rutile HfO2 (P42/mnm), (001) surface, 4.9 Å film
functional: HSE06@PBE
electron affinity (EA): 1.93 eV
experimental value: HfO2 (phase not stated): electron affinity = 2.7 eV

WMo (Cmmm), (010) surface, 11.2 Å film
functional: r2SCAN+rVV10
density of states N(E) averaged over approximately E<sub>F</sub> ± 0.2 eV: 0.659 states/eV per atom

tetragonal Cs<sub>2</sub>PtClF<sub>5</sub> (#107)
functional: r2SCAN+SOC
remark: doubtful
hole conductivity effective mass (directional harmonic mean): 5.137 m₀

β-gallium nitride(1 1 0) surface, slab thickness = 4.9 Å
functional: WC
remark: doubtful: it includes the strain energy of another functional's geometry
specific surface energy: 2.08 J/m²

monoclinic Mo<sub>2</sub>S<sub>3</sub>Se (#10)
functional: PBE+D3(BJ)
average layer-to-layer distance: 6.133 Å

rhombohedral BiSbSeTe<sub>2</sub> (#160), two-dimensional structure, 1 ML
functional: HSE06@PBE
remark: doubtful
ionisation energy: 5.34 eV

ZnSiPAs, (11-20) surface slab, around 8 Å in thickness, indices relative to the ordered structure's axes, outermost As exchanged for Bi
functional: HSE06 hybrid DFT
theoretical minimum direct band gap: 0.391 eV

Sb<sub>4</sub>SeS<sub>5</sub>, two-dimensional structure
functional: r2SCAN meta-GGA
remark: doubtful
ionisation energy: 6.01 eV

monoclinic LiAlAs<sub>2</sub>O<sub>7</sub> (#5)
functional: PBE+D3
theoretical widest DOS gap near the Fermi level E<sub>F</sub>: 2.961 eV
theoretical energy gap between occupied and unoccupied states: 2.961 eV

NiO (Fm-3m), (110) surface, 5.7 Å film
functional: rev-vdW-DF2
remark: doubtful
work function: 5.26 eV
experimental value: NiO (Fm-3m): work function = 6.3 eV (photoemission spectroscopy)

tetragonal manganese aluminum lead germanide Mn<sub>2</sub>Al<sub>2</sub>PbGe (#99)
functional: DFT-LDA
density of states N(E) averaged over approximately E<sub>F</sub> ± 0.4 eV: 0.647 states/eV per atom
spin polarization around the Fermi energy: -46.56 %
maximum site-projected spin moment: 1.613 μB

trigonal PtS<sub>2</sub> (platinum disulfide) (#164), two-dimensional structure, 3-layer-thick film
functional: DFT (PBE)
ionisation energy: 5.41 eV

cubic cesium potassium tin chloride CsKSnCl<sub>6</sub> (#216)
functional: DFT (PBE)
shear modulus (VRH average): 4.14 GPa
Young's modulus (Voigt–Reuss–Hill average): 10.93 GPa
C<sub>11</sub>: 15.29 GPa
C<sub>12</sub>: 7.49 GPa
C<sub>44</sub>: 4.31 GPa

MgZnO2 (P4/mmm), (110) surface, 8.6 Å film
functional: PBE0@PBE
remark: doubtful: the step to a band edge, which was taken from another method's bands, may not hold here
theoretical band gap: 3.62 eV
experimental value: MgZnO2 (alloy, P63mc): band gap = 4.5 eV (film)

orthorhombic In<sub>4</sub>PAs<sub>2</sub>Sb (#65)
functional: DFT (PBEsol)
lattice parameter a: 8.189 Å
b lattice parameter: 11.42 Å
length of lattice vector c: 3.969 Å

InGaN2 (Pmc21), (010) surface, 5.8 Å film
functional: DFT (PBE)
remark: doubtful: it includes the strain energy of another functional's geometry
specific surface energy: 1.34 J/m²

InTe (indium monotelluride), two-dimensional structure
functional: r2SCAN meta-GGA
ionisation energy: 5.67 eV

Ga3Te2Se, sheet
functional: r2SCAN meta-GGA
electron affinity (EA): 3.46 eV

trigonal Ga<sub>4</sub>SeS<sub>3</sub> (#156), neutral S vacancy (VS) (site 1 of 3), referenced to the elemental phases, 32 atoms per supercell, biaxial ε<sub>∥</sub> = -0.8% in (0001)
functional: DFT (PBE)
remark: doubtful: it includes the strain energy of another functional's geometry
formation energy E<sub>f</sub>: 2.80 eV

SiO<sub>2</sub> (silica), (100) surface slab, thickness t ≈ 8 Å
functional: HSE06 hybrid DFT
electron affinity (EA): 2.02 eV

tetragonal strontium zirconium titanium oxide Sr<sub>2</sub>ZrTiO<sub>6</sub> (#87), Ni at the Ti position (NiTi), site fraction 1/4
functional: r2SCAN meta-GGA
remark: doubtful: it includes the strain energy of another functional's geometry
substitution energy E<sub>sub</sub>: 8.22 eV

trigonal SnSTe (#156), two-dimensional structure, 2-layer-thick film
functional: rev-vdW-DF2
density of states N(E) averaged over approximately E<sub>F</sub> ± 0.2 eV: 0.410 states/eV per atom

Ti2TaRuO8 (Immm)
functional: DFT (PBEsol)
density: 6.524 g/cm3
avg. NN distance r<sub>NN</sub>: 1.962 Å
lattice parameter a: 5.879 Å
b lattice parameter: 6.544 Å
length of lattice vector c: 6.691 Å
mean interatomic distance between ruthenium and its 6 nearest neighbouring atoms: 2.015 Å

GeSb2Se4, neutral Sb vacancy (site 2 of 2) in a sheet, 28-atom cell
functional: rev-vdW-DF2
remark: doubtful
work function: 5.89 eV